Calculated properties

Within WC, the (010) face of NbSb₂ in C2/m, monoclinic (5.4 Å thin film) is found to have a calculated band gap of 0.00 eV. Ge2SnSiO8 in P1 was studied in PBEsol, where its formation energy equals -1.89 eV per atom. TiSi in Cmmm, orthorhombic was studied in PET-OMat-S (machine-learned potential), where its formation energy equals -0.54 eV per atom. Experiment gives TiSi (Pnma) a formation enthalpy of -145 kJ/mol (direct reaction calorimetry). SnSiGe₂ in P-4m2, tetragonal was studied in r2SCAN, where its energy of mixing from SiGe and SnGe in the F-43m structure equals 49.29 meV/atom. The (110) face of α-InCuSe₂ (8.2 Å thin film) was studied in LDA (remark: doubtful: it includes the strain energy of another functional's geometry), where its surface energy equals 0.51 J/m². VMoNi4 in C2/m was studied in PET-OMat-S (machine-learned potential), where its lowest optical phonon at the zone centre (negative if imaginary) equals 133.9 cm⁻¹. The (001) face of TiO₂ in Pnma, orthorhombic (9.0 Å thin film) was studied in r2SCAN, where its surface energy equals 0.84 J/m². As measured, TiO2 (rutile, P42/mnm) has a mean surface energy of 2.2 J/m² (calorimetry). The (110) face of In₄Au in Ccce, orthorhombic (11.4 Å thin film) was studied in PBE, where its surface energy equals 0.43 J/m². Within PBE, a two-dimensional crystal of TiS₂ is found to have a lattice constant a of 3.341 Å, a mean distance to the nearest neighbour of 2.449 Å, a height between the outermost atoms of 3.017 Å and a mean distance from S to its 3 nearest neighbours of 2.449 Å. Within rev-vdW-DF2, Cd substituting for In (6-fold site) in In2GaSeS3 in P3m1 (1 in 8) is found to have a density of states within about 0.4 eV of the Fermi level of 0.328 states/eV per atom. A neutral Va_{O} center (site 4 of 5) in TiSrGeO₅ in P2₁/c, monoclinic (32-atom host supercell, chemical potentials taken from the elemental phases) was studied in RPBE (remark: doubtful: it includes the strain energy of another functional's geometry), where its formation energy equals 5.37 eV. A neutral Va_{P} center in Al₃PAs₂ in Imm2, orthorhombic (supercell of 30 atoms) was studied in PBE+D3, where its calculated widest gap near the Fermi level equals 0.767 eV and its calculated gap between filled and empty levels equals 0.000 eV.